DFT results

S_C in AlV2C MAX phase (1 out of 8) was studied in PBEsol+DMFT, where its largest screened d-shell local moment in the paramagnetic phase equals 0.185 μ_B and its max. instantaneous d moment equals 1.833 μ_B.

the CuIrSrO5 (110) surface in C2/c (thickness t = 10.1 Å) was studied in DFT-PBEsol, where its computed E_gap equals 0.00 eV.

Within DFT-HSE06, the Ti2ZrScP2 (100) surface in I4mm (thickness t = 5.5 Å) is found to have a D(E) averaged from about 0.2 eV below to about 0.2 eV above EF of 0.771 states/eV per atom.

V_Ba^{0} in Au3Ba2 in R-3m (gold-rich, 35 atoms/cell) was studied in MACE-MPA-0 (machine-learned potential), where its formation enthalpy equals 0.74 eV.

AgPt2B in P21/m was studied in DFT-PBEsol (remark: doubtful: it relaxed to a cell whose proportions differ from the given one's by over 8%), where its heat of formation equals -0.20 eV/atom.

A (110)-oriented film of RhTa8 (ca. 14 Å thick, outermost tantalum exchanged for vanadium) was studied in DFT-r2SCAN (remark: doubtful), where its work function Φ equals 4.20 eV.

Within DFT-HSE06, a neutral Ge vacancy (next to 3 Si and 1 Sn) in Sn2Si2CGe3 in Cmm2 (32-atom cell, from the pure elements) (remark: doubtful: it includes the strain energy of another functional's geometry) is found to have a formation enthalpy of 3.24 eV.

the SnRhRuY (110) surface in F-43m (thickness t = 9.2 Å) was studied in DFT (LDA), where its D(E) averaged from about 0.2 eV below to about 0.2 eV above EF equals 0.621 states/eV per atom.

the Al3Zr2 (100) surface in Fdd2 (thickness t = 11.9 Å) was studied in r2SCAN+rVV10 (remark: doubtful: it includes the strain energy of another functional's geometry), where its surface energy γ equals 2.05 J m⁻².

Within DFT-r2SCAN, Tl_I^{0} (next to 1 Fr and 5 Tl) in Tl3FrI4 in Cmmm (32-atom cell, chemical potentials of the pure elements) is found to have a formation enthalpy of 3.62 eV.

Within r2SCAN+D3(BJ)-ATM+SOC, V_Pt^{0} (site 1 of 4) in GaPt7Ca2P3 in I-4m2 (26-atom cell, chemical potentials of the pure elements) (remark: doubtful: it includes the strain energy of another functional's geometry) is found to have a formation enthalpy of 1.23 eV.

A 2D sheet of 14H-PbI2 (4-layer-thick film) was studied in DFT-HSE06, where its computed E_gap equals 3.01 eV. When PbI2 (R-3m) is measured, the band gap is 2.98 eV (film, 1 layer, scanning tunnelling spectroscopy).

K_La in RhLaSi2 in C2/c (1 out of 8) was studied in DFT-r2SCAN, where its unit-cell edge length a equals 4.378 Å, its unit-cell edge length b equals 16.99 Å, its lattice constant c equals 4.173 Å, its ⟨dNN⟩ (dopant site, 15-fold coordination) equals 3.326 Å and its ΔV_atom/V_atom equals 0.272 %.

Ga3Ba2Si in Fmmm was studied in DFT-r2SCAN, where its unit-cell edge length b equals 10.27 Å and its lattice constant c equals 15.01 Å.

Within DFT-PBEsol, Ir2La3 in R-3 is found to have a D(E) averaged from about 0.4 eV below to about 0.4 eV above EF of 0.797 states/eV per atom.

Cd_Al (site 1 of 3) in ordered In0.25Al0.75N in R3m (1 out of 12) was studied in DFT-r2SCAN (remark: doubtful: the moment doesn't fit the electron count, so bands are partly filled on this k-mesh), where its cell spin magnetic moment equals 0.750 μ_B and its largest local magnetic moment (spin contribution) equals 0.184 μ_B.

Ti2CaO4 in Cmcm was studied in PBEsol+DMFT, where its largest screened d-shell local moment in the paramagnetic phase equals 0.218 μ_B and its max. instantaneous d moment equals 1.335 μ_B.

Within DFT-HSE06, Na substituting for Co in TaCo2 in Fd-3m (1 in 16) is found to have a D(E) averaged from about 0.4 eV below to about 0.4 eV above EF of 0.513 states/eV per atom, a spin polarisation in the vicinity of the Fermi level of 21.79 %, a cell spin magnetic moment of 30.12 μ_B and a largest local magnetic moment (spin contribution) of 2.017 μ_B.

Pt3Ni2Au in P4/mmm was studied in DFT (LDA), where its D(E) averaged from about 0.2 eV below to about 0.2 eV above EF equals 1.419 states/eV per atom, its spin polarisation in the vicinity of the Fermi level equals -31.78 % and its largest local magnetic moment (spin contribution) equals 0.628 μ_B.

V_Hg^{0} in Zn2HgSTe2 in P3m1 (24-site supercell) was studied in TASK, where its computed widest DOS gap near the Fermi level EF equals 1.213 eV and its computed E_gap (HOMO-LUMO) equals 0.000 eV.

Within DFT-PBEsol, GaCuAu2Sc4 in R-3m is found to have a cell volume per atom of 18.3 Å³/atom.

V_In^{0} in InAu3Pd2 in Fddd (36-site supercell) was studied in DFT-PBEsol, where its D(E) averaged from about 0.4 eV below to about 0.4 eV above EF equals 0.356 states/eV per atom.

Within DFT-PBEsol, As_Pt (site 2 of 2) in D022 Pt3V (1 out of 24) is found to have a D(E) averaged from about 0.4 eV below to about 0.4 eV above EF of 0.897 states/eV per atom, a spin polarisation in the vicinity of the Fermi level of 23.48 % and a largest local magnetic moment (spin contribution) of 0.709 μ_B.

the SnLa2Se5 (100) surface in Pbam (thickness t = 8.1 Å) was studied in DFT-PBEsol, where its surface energy γ equals 0.42 J m⁻².

FeCd4OTe2Se2 in C2 was studied in DFT-r2SCAN (remark: doubtful: the run may have ended in a false, metastable or unconverged electronic or spin state), where its D(E) averaged from about 0.4 eV below to about 0.4 eV above EF equals 0.278 states/eV per atom and its spin polarisation in the vicinity of the Fermi level equals -97.53 %.

Within TM, Al4PtNi7 in Pm (remark: doubtful: it includes the strain energy of another functional's geometry) is found to have a heat of formation of -0.54 eV/atom.

the AuLaO (101) surface in P4/nmm (thickness t = 14.1 Å) was studied in MS-PBEl, where its electron affinity equals 3.34 eV.

Within r2SCAN+D3(BJ)-ATM, Nb_Hf (site 1 of 2) in ordered Hf0.5Ti0.5S1.25Se0.75 in P3m1 (1 out of 8) is found to have a substitution energy of 1.95 eV.

the Al6RhIr5 (010) surface in Cmmm (thickness t = 6.3 Å) was studied in DFT-r2SCAN, where its surface energy γ equals 2.14 J m⁻².

Se_Te in BiLaTe in P4/nmm (1 out of 8) was studied in BLYP (remark: doubtful: it includes the strain energy of another functional's geometry), where its substitution energy equals -0.52 eV.

Within DFT-HSE06, a (001) film of Sc2NiAl4Si2 (about 9 Å thick (on the ordered crystal's own axes), with Mg for the outermost Sc) is found to have a computed E_gap of 0.00 eV.

Cl_S (site 1 of 3) in W3NbS3Se5 in P3m1 (1 out of 9) was studied in r2SCAN+D3(BJ), where its unit-cell edge length a equals 3.291 Å, its lattice constant c equals 25.25 Å, its ⟨dNN⟩ (dopant site, 3-fold coordination) equals 2.521 Å and its ΔV_atom/V_atom equals -0.565 %.